When NaRhSe2 [No. 166] (on the lattice of NaRhS2) is calculated with DFT (r2SCAN) (remark: doubtful), the average high-frequency dielectric constant is 11.90 and the zero-frequency electronic refractive index (directional average) is 3.450.
We ran hybrid DFT (HSE06) on barium gallate (BaGa2O4) [No. 227] and found that its calculated energy gap is 3.1 eV.
We ran DFT-PBEsol on Pb2VO4 [No. 139] (remark: without LO-TO splitting) and found that its maximum zone-center phonon frequency (no LO-TO splitting) is 525 1/cm.
When Ru3As2 [P-3m1] is calculated with DFT-PBEsol, the lowest ω_opt(Γ) (< 0 if imaginary) is 126.1 1/cm.
We ran DFT (r2SCAN) on Rb2AuH5 [No. 107] (+3.6% biaxial strain in the (001) plane, other dimensions held) and found that its calculated energy gap is 2.0 eV.
When V3In [No. 223] (on the lattice of Ta3In) is calculated with DFT-PBEsol, the mean density of states in a window of roughly ±0.2 eV centred on E_F is 1.627 states/eV per atom, the spin polarization P close to the Fermi level is -43.09 % and the largest single-site spin moment (m_max) is 0.537 Bohr magnetons.
When Sc2AuGa3 [No. 156] is calculated with DFT (r2SCAN), the mean density of states in a window of roughly ±0.2 eV centred on E_F is 0.225 states/eV per atom, the isotropically averaged Drude plasma energy is 2.269 eV, the unscreened plasma energy in the basal plane is 2.562 eV, the c-axis Drude plasma frequency is 1.522 eV, the product of resistivity and electron mean free path, averaged over directions is 42.34 10⁻¹⁶ Ω m² and the resistivity–mean free path product in the basal plane is 33.83 10⁻¹⁶ Ω m².
We ran hybrid DFT (HSE06) on Al2S2Se [Cc] and found that its m_e* is 0.30 mₑ.
We ran DFT (r2SCAN) on MgScB4 [Pmmm] (1 + 1 superlattice) and found that its mean Sc–neighbor distance (12 nearest neighbors) is 2.518 Å.
We ran DFT (r2SCAN) on Ag2HgBr2I2 [P1] and found that its largest Ag–ligand distance in the first coordination shell is 2.837 Å.
We ran rMS-RPBEl on ScCo2Pb [No. 225] and found that its calculated energy gap is 0.0 eV.
When LaYCu2S4 [No. 164] (+1.5% biaxial strain in the (11-20) plane) is calculated with PET-OMat-S+D3(BJ) (machine-learned potential), the elastic strain energy is 4.063 meV/atom and the average in-plane stress (σ_xx + σ_yy)/2 (tensile > 0) is 1.634 GPa.
When Fe2BiSbO8 [Immm] (+2.4% uniaxial strain along [100]) is calculated with hybrid DFT (HSE06) (remark: without LO-TO splitting), the maximum zone-center phonon frequency (no LO-TO splitting) is 739 1/cm.
We ran DFT (r2SCAN) on RbAuO2 [No. 12] and found that its m_e* is 0.95 mₑ.
Experimentally, AuCu3 (Pm-3m) has a volume of 13.08 Å³/atom (diffraction). We ran EAM (force field) on AuCu3 [P63/mmc] and found that its atomic volume is 13 A^3/atom.
When SrMg3SnN4 [Cm] (+2.25% biaxial strain in the (001) plane, other dimensions held) is calculated with DFT-PBEsol (remark: without LO-TO splitting), the maximum zone-center phonon frequency (no LO-TO splitting) is 672 1/cm.
We ran hybrid DFT (HSE06) on Hf2TaIn [No. 123] and found that its mean density of states in a window of roughly ±0.2 eV centred on E_F is 0.622 states/eV per atom and its average Fermi velocity is 4.927 10⁵ m/s.
When Si5GeSn4 [R3m] (at 2 GPa) is calculated with GFN1-xTB (tight binding), the atomic volume is 26 A^3/atom.
When Fr2RhF5 [P4/mmm] (-2% biaxial strain in the (001) plane) is calculated with DFT-PBEsol, the atomic volume is 22 A^3/atom.
We ran HSE12s on CrSnS2 [No. 166] (remark: not the ground state) and found that its mean density of states in a window of roughly ±0.2 eV centred on E_F is 0.126 states/eV per atom, its spin polarization P close to the Fermi level is 0.25 % and its largest single-site spin moment (m_max) is 2.991 Bohr magnetons.
We ran DFT (LDA) on ordered InP0.75As0.25 [No. 156] and found that its atomic volume is 25 A^3/atom.
We ran PBEsol+DMFT on Co3Al2Si [P4/mmm] and found that its maximum PM-phase persistent d-shell moment is 0.261 Bohr magnetons, its maximum short-time (τ = 0) d-shell moment is 1.325 Bohr magnetons and its mass enhancement factor is 1.520.
We ran vdW-DF2 on Pt2NiZn [No. 65] and found that its formation enthalpy is -0.3 eV atom⁻¹.
When NaAgTiF6 [No. 149] is calculated with AM05, the calculated energy gap is 2.4 eV.